Tl2NaRhF6 (Fm-3m) was studied in GW (G0W0 from PBE), where its computed smallest direct gap equals 4.480 eV. Within LDA, rocksalt tantalum monocarbide (Fm-3m) (at 6 GPa) is found to have a density of states within about 0.2 eV of the Fermi level of 0.296 states/eV per atom and a mean Fermi velocity of 10.08 10⁵ m/s. Within PBEsol, ordered Ga0.5Al0.5As (P3m1) is found to have a computed smallest direct gap of 0.695 eV. Within PET-OMAD-S (machine-learned potential), ZrTaC2 (P4/mmm) is found to have a volume of 11.7 Å³/atom. Within r2SCAN, B2 ZnAu (Pm-3m) is found to have a density of states within about 0.2 eV of the Fermi level of 0.222 states/eV per atom and a mean Fermi velocity of 15.90 10⁵ m/s. Within PBEsol, NbW7 (Im-3m) is found to have a phonon-limited resistivity at 300 K of 4.3 μΩ cm. Within PBEsol, titanium orthosilicate (Cmmm) (remark: doubtful) is found to have a lowest optical phonon at the zone centre (negative if imaginary) of 93.71 cm⁻¹. Within PBEsol, ordered InP0.5Sb0.5 (P3m1) is found to have a density of states within about 0.2 eV of the Fermi level of 0.058 states/eV per atom, a shear modulus (Hill average) of 23.11 GPa, a Young's modulus (Hill average) of 60.25 GPa, an elastic constant C11 of 82.63 GPa, an elastic constant C12 of 38.41 GPa and an elastic constant C13 of 28.86 GPa. Within r2SCAN, NiAs-type SnCu (+2.4% biaxial strain parallel to (0001), zero out-of-plane strain) is found to have a computed band gap of 0.00 eV. Within PW91, Ta3Si (Pm-3n) (in the unit cell of V3Si) is found to have a density of states within about 0.2 eV of the Fermi level of 0.729 states/eV per atom. L12 AuPd3 (Pm-3m) was studied in PET-OMAD-S (machine-learned potential), where its longitudinal speed of sound in a polycrystal equals 3.996 km/s, its transverse speed of sound in a polycrystal equals 1.680 km/s and its elastic Debye temperature equals 228.7 K. tetragonal platinum monosulfide (at 7.5 GPa) was studied in PET-OMAD-S (machine-learned potential), where its bulk modulus equals 173 GPa. L12 ScGa3 was studied in PBEsol, where its electrons' mean free path at 300 K equals 8.300 nm. alpha-aluminum trifluoride was studied in GLLB-SC, where its mean electron mass equals 0.61 m_e. Within LAK, GeSiC2 (P-4m2) is found to have a volume of 11.4 Å³/atom. Within PBEsol, cubic rhenium(VI) oxide ((111) plane strained biaxially by -1%) is found to have a resistivity times mean free path, ρλ (along c) of 12.72 10⁻¹⁶ Ω m², an energy relative to the unstrained cell of 2.503 meV/atom and a mean in-plane stress, positive in tension of -3.113 GPa. Within PBEsol, ordered Sc0.5In0.5N (P3m1) ((0001) plane strained biaxially by -3%) is found to have a bulk modulus of 161 GPa. Within PBE0@PBE, InGaAl2N4 (I-4) is found to have a computed band gap of 3.90 eV. NaNCO (R3m) ((11-20) plane strained biaxially by -1%) was studied in r2SCAN, where its strain normal to the (11-20) plane equals 0.957 %. Within PBEsol, fluorite-type platinum dialuminide (Fm-3m) ((110) plane strained biaxially by +1.5%) is found to have a density of 7.978 g/cm³, a mean distance to the nearest neighbour of 2.554 Å, a shortest distance from Pt to its first shell of neighbours of 2.554 Å, a longest distance from Pt to its first shell of neighbours of 2.573 Å and a strain normal to the (110) plane of -1.842 %. In experiments on unstrained PtAl2 (Fm-3m), the density is 7.963 g/cm³ (X-ray). Within WC, body-centered cubic molybdenum (+1.5% shear deformation between [001] and [110]) (remark: doubtful) is found to have an energy relative to the unstrained cell of 1.292 meV/atom. zincblende aluminium phosphide was studied in PBEsol, where its volume equals 20.5 Å³/atom. Within PET-OMAD-S (machine-learned potential), YAgO2 (P63/mmc) is found to have a mean lattice thermal conductivity at 300 K of 13.43 W/(m K), a lattice thermal conductivity across the c axis at 300 K of 12.52 W/(m K), a lattice thermal conductivity along the c axis at 300 K of 15.25 W/(m K) and a mean lattice thermal conductivity at 300 K with a single isotope of each element of 13.53 W/(m K). Within PBEsol, tetragonal germanium oxide ((001) plane strained biaxially by +1%) is found to have an elastic constant C33 of 538.2 GPa, an elastic constant C44 of 134.1 GPa, an energy relative to the unstrained cell of 1.929 meV/atom, a mean in-plane stress, positive in tension of 3.331 GPa, a Poisson's ratio (Hill average) of 0.247 and a longitudinal speed of sound in a polycrystal of 7.906 km/s. Measurements on unstrained GeO2 (rutile structure, P42/mnm) find a C33 of 599.4 GPa (298 K) and a C44 of 161.5 GPa (298 K). Measurements on unstrained GeO2 (rutile, P42/mnm) find a longitudinal speed of sound of 8.56 km/s (298 K). Measurements on unstrained GeO2 (tetragonal, P42/mnm) find a Poisson's ratio of 0.26. Sr2GaTaO6 (I4/m) was studied in PBEsol, where its volume equals 12.2 Å³/atom. Measurements on it find a volume of 12.27 Å³/atom (298 K, diffraction). Within PBE0@PBE, ZrPtGe (F-43m) (+2% biaxial strain parallel to (111), zero out-of-plane strain) is found to have a computed smallest direct gap of 2.876 eV. Within PBEsol, c-boron monophosphide is found to have a computed band gap of 1.11 eV. Experiment gives it a band gap of 2.0 eV (adamantine, 300 K). HfSiC2 (P-4m2) was studied in PW91, where its energy of formation equals -0.04 eV/atom. Within PBEsol, In2AlP3 (I-4m2) is found to have an elastic constant C33 of 102.3 GPa, an elastic constant C44 of 47.29 GPa, a Poisson's ratio (Hill average) of 0.289, a Vickers hardness (empirical estimate) of 5.420 GPa, a longitudinal speed of sound in a polycrystal of 5.432 km/s and a transverse speed of sound in a polycrystal of 2.959 km/s. Within PET-OMat-S (machine-learned potential), WSiC2 (P63mc) is found to have a bulk modulus of 216 GPa. Within HSE06@PBE, GaBP2 (P3m1) ((0001) plane strained biaxially by +2%) is found to have a computed smallest direct gap of 1.629 eV. PtCu2Al (P-3m1) was studied in r2SCAN (remark: without LO-TO splitting), where its top optical phonon equals 333 cm-1.